ordered Cd$_{0.25}$Mg$_{0.75}$S$_{0.25}$Te$_{0.75}$ (Pmm2); r2SCAN+D4; cell volume per atom: 30.5 A^3/atom
CdPbSSe (I$\bar{4}$m2); DFT-PBEsol; cell volume per atom: 24.2 A^3/atom
ordered GaSb$_{0.25}$As$_{0.75}$ (P$\bar{4}$3m); MACE-MPA-0+D3(BJ) (machine-learned potential); cell volume per atom: 24.2 A^3/atom
zinc-blende cadmium sulfide (F$\bar{4}$3m); PBE+D4; cell volume per atom: 25.6 A^3/atom [lab value: volume = 24.81 Å³/atom (diffraction)]